First-principles data

Compound	Space group	Case	Functional	Remark	Result	measured
CsRbBi2S4	C2	-	PET-OMAD-S (machine-learned potential)	without LO-TO splitting	highest Γ-point phonon frequency 293 1/cm	-
BaLuO6Cl	P312	-	WC	without LO-TO splitting	highest Γ-point phonon frequency 638 1/cm	-
PdNiGe	P4/nmm	+1.5% biaxial strain parallel to (110)	MGGAC	-	D(E) averaged from about 0.2 eV below to about 0.2 eV above EF 0.176 states/eV per atom	-
Rh2PdGa	I4/mmm	-	r²SCAN+D3(BJ)	-	ρλ perpendicular to the c-axis 7.849 10⁻¹⁶ Ω m²; ρλ along the c-axis 11.48 10⁻¹⁶ Ω m²	-
B2 PdCu	Pm-3m	-	PET-OMat-S (machine-learned potential)	without LO-TO splitting	highest Γ-point phonon frequency 209 1/cm	-
TiNb2Fe2Pd	I4mm	-	HSE06	-	theoretical Eg 0.00 eV	-
Ba2AlTaO6 (barium aluminum tantalate)	Fm-3m	under an applied pressure of 5 GPa	r²SCAN	-	V/N 12.4 Å3/atom	-
KHfF5	Immm	-	PBEsol	doubtful: two programs disagree under PBEsol	V/N 19.8 Å3/atom	-
LiAg2Al	Fm-3m	-	r²SCAN	-	D(E) averaged from about 0.2 eV below to about 0.2 eV above EF 0.259 states/eV per atom; average Fermi velocity 12.76 10⁵ m/s; Drude ħω_p (rms average over x, y and z) 8.556 eV; ρ0λ averaged over transport directions 8.762 10⁻¹⁶ Ω m²	-
La6MoO12	R-3	-0.75% biaxial strain parallel to (10-10)	r²SCAN+D3(BJ)	-	average high-frequency dielectric constant 4.599; directionally averaged long-wavelength refractive index 2.145	-
δ′-dititanium nitride	-	-1% biaxial strain parallel to (100)	r²SCAN	-	V/N 12.4 Å3/atom	unstrained Ti2N (I41/amd): volume 12.58 Å³/atom (diffraction)
Zr3S3SeTe2	Cm	+1.5% biaxial strain parallel to (001)	optPBE-vdW	-	strain energy 4.750 meV/atom; half-trace of the in-plane stress tensor (compression negative) 1.868 GPa	-
Ca2SrSn2O7	I4/mmm	-	r²SCAN	-	D_calc 5.274 g/cm³; nearest-neighbor distance averaged over all atoms 2.117 Å; cell parameter a 4.038 Å; average Sn-site bond length (6 nearest neighbors) 2.024 Å	-
famatinite (Cu3SbS4)	-	-1% [100] uniaxial strain	r²SCAN	without LO-TO splitting	highest Γ-point phonon frequency 318 1/cm	Cu3SbS4 (I-42m): highest zone-centre phonon 340 cm⁻¹ (nanostructure, micro-Raman)
Ta4NiAl	I422	-	MACE-MPA-0 (machine-learned potential)	-	V/N 16.5 Å3/atom	-
Ti2W	I4/mmm	-3% biaxial strain parallel to (001)	r²SCAN	-	D(E) averaged from about 0.2 eV below to about 0.2 eV above EF 1.515 states/eV per atom; average Fermi velocity 2.988 10⁵ m/s; strain energy 21.74 meV/atom; half-trace of the in-plane stress tensor (compression negative) -7.400 GPa	-
LiAgGa2S4	I-42m	+1.2% biaxial strain parallel to (001)	HSE06	without LO-TO splitting	highest Γ-point phonon frequency 379 1/cm	-
LaAuPdIn	R3m	-	PET-OMat-S (machine-learned potential)	-	min. optical phonon freq. at Γ (imag. as negative) 46.93 1/cm	-
Cu3Al	I4/mmm	-	SG4	-	E_f -0.19 eV atom⁻¹	Cu3Al (phase not stated): formation enthalpy -16.8 kcal/mol (298 K)
TaPd	P4/nmm	-3% biaxial strain parallel to (001)	HSE06	doubtful	average Fermi velocity 6.282 10⁵ m/s	-
Ca2Cu2In	Immm	-	PBEsol	-	D_calc 4.946 g/cm³; nearest-neighbor distance averaged over all atoms 2.745 Å; cell parameter a 4.338 Å; lattice constant b 5.664 Å; c-axis lattice parameter 8.802 Å; average Ca-site bond length (15 nearest neighbors) 3.341 Å	-
VSb2 (vanadium diantimonide)	I4/mcm	-1% biaxial strain parallel to (110)	r²SCAN	-	cell parameter a 6.552 Å; c-axis lattice parameter 5.521 Å; D_calc 8.252 g/cm³; nearest-neighbor distance averaged over all atoms 2.809 Å; shortest V nearest-neighbour distance 2.760 Å; distance from V to its farthest first-shell neighbor 2.845 Å	unstrained VSb2 (CuAl2 type (C16), I4/mcm): a = 6.54, c = 5.62 Å
SrNbP2O8	C2/m	-	HISS	-	V/N 13.6 Å3/atom	-
PbMgSnS3	P3m1	-	PBEsol	-	min. optical phonon freq. at Γ (imag. as negative) 55.61 1/cm	-